DFT results

1. trigonal KLiSO₄: evGW0 from r²SCAN Eg^dir (evGW₀) 9.51 eV
2. orthorhombic BaHgSnS₄ in Ama2, No. 40: evGW0 from r²SCAN Eg^dir (evGW₀) 3.51 eV [measured: band gap = 2.77 eV (powder)]
3. cubic MgS in F4̄3m, No. 216: evGW0 from r²SCAN Eg^dir (evGW₀) 5.82 eV
4. orthorhombic BaSrTi₂O₆ in Pmm2, No. 25: evGW0 from r²SCAN Eg^dir (evGW₀) 4.48 eV [measured: BaSrTi2O6 (alloy, Pm-3m): smallest direct gap = 3.96 eV (film, optical transmittance)]
5. InGa2Se2S in P1: evGW0 from PBE Eg^dir (evGW₀) 1.96 eV
6. rhombohedral TlLaTe₂ in R3̄m, No. 166: evGW0 from PBE Eg^dir (evGW₀) 2.83 eV
7. trigonal SrCd₂As₂ in P3̄m1, No. 164: evGW0 from r²SCAN Eg^dir (evGW₀) 0.96 eV
8. trigonal NaLiHgS₂ in P3m1, No. 156: evGW0 from r²SCAN Eg^dir (evGW₀) 2.18 eV
9. orthorhombic AlSnO(BO₃) in Pnma, No. 62: evGW0 from r²SCAN Eg^dir (evGW₀) 4.62 eV [measured: band gap = 3.69 eV (powder, UV/Vis diffuse reflectance)]
10. rhombohedral CsGeI₃: evGW0 from PBE Eg^dir (evGW₀) 1.38 eV [measured: band gap = 1.6 eV]
11. hexagonal KNaBe₂Sb₂ in P6̄m2, No. 187: evGW0 from r²SCAN Eg^dir (evGW₀) 1.63 eV
12. orthorhombic BaGaSbO in Pmn2₁, No. 31: evGW0 from r²SCAN Eg^dir (evGW₀) 1.93 eV
13. alpha-TeO₂ in P4₁2₁2, No. 92: evGW0 from PBE Eg^dir (evGW₀) 4.58 eV [measured: smallest direct gap = 3.79 eV (alpha-TeO2 (paratellurite), powder, diffuse reflectance spectroscopy)]
14. alpha-PbO2-type SnO2 in Pbcn: evGW0 from PBE Eg^dir (evGW₀) 3.55 eV [measured: SnO2 (Pbcn): band gap = 3.74 eV (film, optical transmission)]
15. hexagonal Sc₂(CN₂)₃ in P6₃/mcm, No. 193: evGW0 from r²SCAN Eg^dir (evGW₀) 5.31 eV
16. orthorhombic Tl₂Te₂Se in Pnma, No. 62: evGW0 from r²SCAN Eg^dir (evGW₀) 1.32 eV